Simulation summary

## Fe₃C (space group Pnma), -2.4% biaxial strain in the (001) plane
PBEsol results
remark: doubtful
E(ε) − E(0): 12.73 meV atom⁻¹

## TaAlN (space group P4/nmm)
PET-MAD-S 1.6 (machine-learned potential) results
cell volume per atom: 13.0 Å³/atom

## WMoS₂Se₂ (space group P3m1)
HSE06 results
theoretical bandgap: 1.25 eV
experiment: WMoS2Se2 (alloy, P63/mmc): optical gap = 1.74 eV (nanostructure, UV-Vis absorbance)

## Zr3N4 (space group Fd-3m)
PBE results
lowest optical phonon frequency at Γ (imaginary shown as negative): 71.84 cm-1
optical anisotropy Δn (n_e − n_o): 0.000

## MoSeTe (space group P6̄m2), -3% biaxial strain in the (0001) plane
r²SCAN+D3(BJ) results
remark: without LO-TO splitting
maximum zone-center phonon frequency (no LO-TO splitting): 353 cm-1

## NbSe₂ (space group P6₃/mmc), at 1 GPa
GFN1-xTB (tight binding) results
DOS within ~0.2 eV of E_F: 1.419 states/eV per atom

## Nb₃S₄ (space group P6₃/m)
revPBE results
remark: doubtful: it includes the strain energy of another functional's geometry
formation energy from the elements: -1.07 eV per atom

## GaAl₂AsSb₂ (space group P3m1), -1.5% biaxial strain in the (0001) plane
LDA results
E(ε) − E(0): 5.098 meV atom⁻¹
average in-plane stress (σ_xx + σ_yy)/2 (tensile > 0): -2.147 GPa

## rhombohedral BaTiO₃ (space group R3m)
MACE-MPA-0 (machine-learned potential) results
incompressibility: 103 GPa
experiment: bulk modulus = 124 GPa (rhombohedral perovskite, 175 K, high-pressure neutron powder diffraction)

## Al₃As₂Sb (space group Imm2)
PBEsol results
theoretical bandgap: 0.96 eV

## AgCuAl₃ (space group P2/m), +0.5% uniaxial strain along [100]
PET-OMat-S (machine-learned potential) results
cell volume per atom: 16.6 Å³/atom

## Y₂O₃ (space group R3̄c), -1.5% biaxial strain in the (0001) plane
PBE results
E(ε) − E(0): 6.288 meV atom⁻¹
average in-plane stress (σ_xx + σ_yy)/2 (tensile > 0): -4.424 GPa